Formula, Space group, measured, Functional, Mean atomic volume [Å^3/atom]
monoclinic PbSe₄Tl₂Zr, C2/c, "volume 27.93 Å³/atom (296 K, diffraction)", DFT (r2SCAN), 28.8